Computed values

* CdNi2Nd2 (space group P4/mbm): r²SCAN volume 21.4 Å³/atom; vs measured: volume = 21.33 Å³/atom (diffraction)
* Al16Mn3Sc4 (space group P4/mmm): r²SCAN volume 17.0 Å³/atom